Computed values

Co2Y2LaB2O3 (I4/mmm)
functional: DFT-PBEsol
ρ: 6.829 g/cm^3
mean nearest-neighbor separation: 2.026 angstrom
a-axis lattice constant: 3.507 angstrom
c-axis length: 19.94 angstrom
average distance from the O site to its first coordination shell: 2.322 angstrom

Al2Cu4NbTi (P4/mmm), (001) in-plane biaxial strain of +2%
functional: DFT-PBEsol
remark: doubtful
net spin moment: 0.09 μB per atom

CrSi2 (Fddd), [010]–[100] shear strain: +3.38%
functional: DFT-r2SCAN
onset energy of strong light absorption (abs. coeff. 10/μm): 0.978 eV
reflectance at 589 nm: 50.30 %
589 nm refractive index: 4.381
k (589 nm): 2.511
193 nm refractive index: 2.655
k (193 nm): 3.931
experimental value: CrSi2 (P6222): refractive index = 2.458 (at 400 nm, polycrystalline film)

Sc2Sr3O7 (I4/mmm)
functional: MACE-MPA-0 (machine-learned potential)
bulk modulus: 107 GPa

AgBiTe2 (P4/mmm)
functional: DFT-PBEsol
heat of formation: -0.03 eV per atom

GaYI2Cl2 (P-1), (001) in-plane biaxial strain of -2%
functional: vdW-DF
hole effective mass mh* harmonically averaged over directions: 0.717 mₑ

InZnPTe (R3m)
functional: DFT-HSE06
calculated energy gap: 1.29 eV

Ti5Te4 (I4/m), under an applied pressure of 1 GPa
functional: DFT-r2SCAN
mean atomic volume: 21.4 A^3/atom
experimental value: Ti5Te4 (I4/m) at ambient pressure: volume = 21.65 Å³/atom (diffraction)

Bi2SnCaO8 (Imm2)
functional: r2SCAN0
calculated energy gap: 1.30 eV

CdAuKS2 (P2/c), +0.5% [100] uniaxial strain
functional: r2SCANh
calculated smallest valence-to-conduction band gap at the same k-point: 3.380 eV

C12H14N4O6Cd (P-1)
functional: GW (G₀W₀@HSE06)
calculated smallest valence-to-conduction band gap at the same k-point: 5.833 eV

CuNa2Cl3 (I4/mmm)
functional: DFT-HSE06
a-axis lattice constant: 3.928 angstrom
c-axis length: 16.00 angstrom
ρ: 2.903 g/cm^3
mean nearest-neighbor separation: 2.575 angstrom